Calculated properties

We ran DFT (LDA) on the V-Ga compound V5Ga (space group Cmmm) and found that its average volume per atom is 12.7 Å³/atom.

When ZnTi (space group P-6m2) is calculated with HSE12, the calculated energy band gap is 0.00 eV.

When SrMg3SnN4 (strontium magnesium tin nitride) (space group Cm) is calculated with hybrid DFT (HSE06), the calculated Eg (direct) is 2.122 eV.

When ZrTeS4 (space group C2/m) is calculated with rVV10, the bulk modulus B is 36 GPa.

We ran DFT-PBEsol on RbClF2 (space group R-3m) and found that its wavenumber of the lowest-lying optical phonon at the Brillouin zone centre (negative if imaginary) is 65.42 cm-1, its average high-frequency dielectric constant is 2.060, its zero-frequency electronic refractive index (directional average) is 1.435 and its double refraction (ne − no) is 0.235.

When ZnIn4P4Se (space group R3m) is calculated with DFT (r2SCAN), the average volume per atom is 25.3 Å³/atom.

We ran PET-OMAD-S (machine-learned potential) on the La-In compound La3In2 (space group Immm) (-3.6% biaxial strain in the (010) plane, other dimensions held) and found that its strain energy per atom is 26.44 meV/atom and its average in-plane normal stress (+ tensile, − compressive) is -4.165 GPa.

We ran HISS on Cu2MgGeTe4 (space group I-42m) (at 4 GPa) and found that its average volume per atom is 26.5 Å³/atom.

We ran rVV10 on Ge5SnS5Te (space group P3m1) (remark: without LO-TO splitting) and found that its highest Γ-point phonon frequency is 281 cm-1.

We ran DSH on pyrite FeS2 (space group Pa-3) (at 10 GPa) and found that its calculated energy band gap is 2.31 eV.

We ran rVV10 on SnIn4S7 (tin indium sulfide) (space group P-3m1) and found that its polycrystalline shear modulus in the Voigt-Reuss-Hill approximation is 18.12 GPa, its E_Hill is 47.65 GPa, its C11 is 93.56 GPa, its C12 is 45.96 GPa, its C13 is 23.61 GPa and its C33 is 46.76 GPa.

We ran DFT-PBEsol on cubic CaSiO3 perovskite (space group Pm-3m) (+4.5% biaxial strain in the (110) plane) and found that its calculated energy band gap is 2.67 eV.

We ran DFT-PBEsol on InPO4 (space group I-4) and found that its average volume per atom is 17.4 Å³/atom. In experiments on InPO4 (Cmcm), the volume is 11.75 Å³/atom (diffraction).

We ran hybrid DFT (HSE06) on Zn6S2TeSe3 (space group P1) (-1.5% uniaxial strain along [001]) and found that its calculated energy band gap is 2.47 eV.

When Cd3Au2Zn (space group P4/mmm) is calculated with hybrid DFT (HSE06), the mean density of states in a window of roughly ±0.2 eV centred on EF is 0.233 states/eV per atom.

When Zn4KP2As (space group P4/mmm) (on the lattice of RbZn4P2As) is calculated with MACE-MPA-0+D3(BJ) (machine-learned potential) (remark: without LO-TO splitting), the highest Γ-point phonon frequency is 299 cm-1.

When LaPbSbO6 (space group P312) is calculated with SOGGA11, the average high-frequency dielectric constant is 3.966, the zero-frequency electronic refractive index (directional average) is 1.992 and the double refraction (ne − no) is -0.135.

When NbRh2Zn (space group P4/mmm) (on the lattice of MoRh2Zn) is calculated with hybrid DFT (HSE06), the calculated energy band gap is 0.00 eV.

We ran DFT-PBEsol on the Ba-Y-Li-Ag compound Ba2Y2LiAg3 (space group I4mm) (-1.5% uniaxial strain along [001]) and found that its average volume per atom is 27.4 Å³/atom.

When CdY3N (cadmium yttrium nitride) (space group Pmmm) is calculated with DFT (LDA) (remark: without LO-TO splitting), the highest Γ-point phonon frequency is 438 cm-1.

When A15 AuTa3 is calculated with TM, the mean density of states in a window of roughly ±0.2 eV centred on EF is 1.472 states/eV per atom.

When GaO (gallium oxide) (space group P63mc) is calculated with PBEsol+D3, the average volume per atom is 13.1 Å³/atom.

We ran SevenNet-l3i5+D3(BJ) (machine-learned potential) on MgAg2SnSe4 (magnesium silver tin selenide) (space group I-42m) and found that its average volume per atom is 27.2 Å³/atom.

When Cd2TeO (space group P-4m2) is calculated with DFT-PBEsol, the mean density of states in a window of roughly ±0.4 eV centred on EF is 0.245 states/eV per atom.

We ran DFT-PBEsol on beta-NaFeO2-type ZnGeN2 (+2.25% biaxial strain in the (001) plane, other dimensions held) and found that its wavenumber of the lowest-lying optical phonon at the Brillouin zone centre (negative if imaginary) is 125.9 cm-1, its average high-frequency dielectric constant is 6.288 and its zero-frequency electronic refractive index (directional average) is 2.508. As measured, ZnGeN2 (Pna21) has a refractive index of 2.46 (film, at 632.8 nm, along c, ellipsometry).

We ran PBEsol+DMFT on LiSr2CuO4 (lithium strontium copper oxide) (space group P4/mmm) and found that its largest local d moment surviving at long times in the paramagnet is 0.011 μ_B and its largest instantaneous d-electron local moment is 0.809 μ_B.

When Ga7NAs6 (space group I-4m2) is calculated with DFT (r2SCAN), the average volume per atom is 20.8 Å³/atom.

When stannite SnCdCu2Te4 (+1.6% uniaxial strain along [001]) is calculated with DFT (LDA), the wavenumber of the lowest-lying optical phonon at the Brillouin zone centre (negative if imaginary) is 45.65 cm-1.

When Sc3Ga4Si2 (scandium gallium silicide) (space group P-62m) is calculated with r2SCAN+SOC, the mean density of states in a window of roughly ±0.2 eV centred on EF is 0.383 states/eV per atom.

We ran DFT-PBEsol on NbRu2 (space group I4/mmm) and found that its mean density of states in a window of roughly ±0.2 eV centred on EF is 0.852 states/eV per atom, its average electron speed at the Fermi level is 4.206 10⁵ m/s, its polycrystalline shear modulus in the Voigt-Reuss-Hill approximation is 74.60 GPa, its E_Hill is 204.7 GPa, its C11 is 502.0 GPa and its C12 is 118.2 GPa.

We ran DFT-PBEsol on Zn2Mg2S3Se (space group Pm) (+0.8% uniaxial strain along [010]) and found that its static dielectric constant κ is 8.1.

When TiPdAuIn (space group F-43m) (on the lattice of TiPdCuIn) is calculated with DFT (LDA), the mean density of states in a window of roughly ±0.2 eV centred on EF is 0.518 states/eV per atom and the average electron speed at the Fermi level is 4.395 10⁵ m/s.